Simulation summary

Zr₂HfSi₃N₈ (Pm, monoclinic)
functional: DFT-PBEsol
static k value: 12

Ag₂Y₃, (100) slab, about 8 Å thick, with Li for the outermost Ag
functional: DFT-PBE
density of electronic states g(E) within roughly 0.2 eV on either side of the Fermi level: 1.349 states/eV per atom

Sn₃Se₄S₂ (P1̄, triclinic)
functional: PBE+D3(BJ)
ΔE_f: -0.4 eV per atom

Sn2STe (R-3m), (11-20) surface, 8.5 Å film
functional: SCAN
remark: doubtful: it includes the strain energy of another functional's geometry
surface energy γ: 0.2 J m-2

Ru₂IrWO₈ (P2/m, monoclinic)
functional: PET-OMat-S (machine-learned potential)
bulk modulus K: 242 GPa

η2-CuAl, substitutional Ag on the Cu site (AgCu) (site 3 of 3), 1 in 15
functional: DFT-PBEsol
substitution energy: 0.6 eV

Al₄As₃P (P4̄3m, cubic)
functional: PBEsol+D3(BJ)
Δn (n_e − n_o): 0.000

AlSb (Cmcm), (110) surface, 4.2 Å film
functional: DFT (LDA)
remark: doubtful
density of electronic states g(E) within roughly 0.2 eV on either side of the Fermi level: 0.158 states/eV per atom

lithium, (112̄0) slab, about 8 Å thick, with Ag for the outermost Li
functional: DFT (r2SCAN)
density of electronic states g(E) within roughly 0.2 eV on either side of the Fermi level: 0.308 states/eV per atom

Ge₂SeS, atomically thin sheet
functional: PET-OMAD-S (machine-learned potential)
highest phonon frequency at q = 0 for the cell used in the calculation: 310.2 cm^-1
ΔE_mix vs. isostructural 2D GeSe and 2D GeS: 4.288 meV per atom

Ni₂LaSi₂, (100) slab, about 8 Å thick (on the ordered crystal's own axes), with Y for the outermost La
functional: DFT-PBE
calculated bandgap: 0.0 eV

GaIn₂N₃ (P3m1, trigonal), neutral vacant Ga site (VGa) (site 1 of 2), 36-atom cell, from the pure elements
functional: SevenNet-0+D3(BJ) (machine-learned potential)
formation energy: 6.7 eV

(112̄0)-oriented Ga₃PAsSb surface (P3m1, trigonal), 8.0 Å film
functional: DFT (LDA)
E_vac − E_VBM: 5.0 eV

B1 lithium hydride
functional: DFT-PBEsol
a: 4.003 Å
ρ_calc: 0.823 g/cm^3
mean NN distance: 2.002 Å
average distance between Li and its 6 nearest neighbours: 2.002 Å
experiment: a = 4.093 Å (fcc, 298 K), density 0.77 g/cm³ (rock salt, X-ray density)

rutile SnO2 (P42/mnm), (100) surface, 7.2 Å film
functional: DFT (r2SCAN)
remark: doubtful: it includes the strain energy of another functional's geometry
surface energy γ: 1.5 J m-2

(100)-oriented AlGa₂P₂As surface (I4̄m2, tetragonal), 7.8 Å film
functional: DFT (r2SCAN)
EA: 4.2 eV

Ga5P2As3 (Imm2), (100) surface, 5.9 Å film
functional: DFT-PBEsol
EA: 4.9 eV

PtSnTe₄ (P2/m, monoclinic), neutral antisite Sn on the Pt sublattice (SnPt), 24-atom cell
functional: PBE+D3(BJ)
density of electronic states g(E) within roughly 0.4 eV on either side of the Fermi level: 0.433 states/eV per atom

Cu (Fm-3m), (110) surface, 5.1 Å film
functional: SevenNet-0 (machine-learned potential)
surface energy γ: 1.5 J m-2
experiment: Cu (Fm-3m): mean surface energy 1.65 J/m² (solid-vapour)

MoFePt2Sn2 (R3m), Au substituting for Pt (next to 3 Fe, 1 Mo and 4 Sn), 1 in 8
functional: DFT-PBE
substitution energy: 1.3 eV

CdCl2-type CoCl2 (R-3m), sheet, 4 layers
functional: rev-vdW-DF2
net magnetic moment μ: 1.0 μ_B/atom

Bi₂SeS₂ (Pm, monoclinic)
functional: DFT (LDA)
m_e*: 0.16 m_e

SnTiHf₂O₈ (P2, monoclinic)
functional: PBEsol+U
remark: doubtful
m_e*: 1.28 m_e

(112̄0)-oriented MgCdTe₂ surface (P3m1, trigonal), 9.1 Å film
functional: DFT (LDA)
E_vac − E_VBM: 5.8 eV

(110)-oriented zinc selenide surface, 6.1 Å film
functional: PET-OMAD-S (machine-learned potential)
surface energy γ: 0.4 J m-2
experiment: surface energy 0.6 J/m² ((110) face, fracture energy, fracture experiments)

V3ReS8, sheet
functional: rev-vdW-DF2
E_vac − E_VBM: 6.2 eV

BaPtSi (P213), (001) surface, 6.6 Å film
functional: DFT-PBE
electron work function: 3.1 eV

PtSeTe (P3m1)
functional: DFT (r2SCAN)
density of electronic states g(E) within roughly 0.4 eV on either side of the Fermi level: 0.283 states/eV per atom

anti-La2O3-type Mg₃Sb₂, neutral F interstitial (Fᵢ), 30-atom cell
functional: DFT-PBEsol
remark: doubtful: the moment doesn't fit the electron count, so bands are partly filled on this k-mesh
net spin magnetic moment per cell: 0.514 μ_B
maximum site-projected spin moment: 0.048 μ_B

Sb2OS2 (P4/nmm)
functional: MACE-MPA-0+D3(BJ) (machine-learned potential)
V/N: 20 A^3/atom
experiment: Sb2OS2 (P-1): volume 22.01 Å³/atom (diffraction)

TiCo (R-3m)
functional: DFT-PBEsol
remark: doubtful: it includes the strain energy of another functional's geometry
ΔE_f: -0.4 eV per atom
experiment: TiCo (Pm-3m): formation enthalpy -82.6 kJ/mol (298 K, direct synthesis calorimetry)

Cs₁₂O₂Br₅Cl₃ (R32, rhombohedral)
functional: SevenNet-0 (machine-learned potential)
VRH shear modulus G: 4.75 GPa
polycrystalline Young's modulus (Hill): 12.34 GPa
highest phonon frequency at q = 0 for the cell used in the calculation: 177.0 cm^-1
ΔE_mix vs. R3̄c Cs₆OCl₄ and R3̄c Cs₆OBr₄: 5.557 meV per atom
ν_VRH: 0.298
polycrystalline longitudinal sound velocity: 2.126 km/s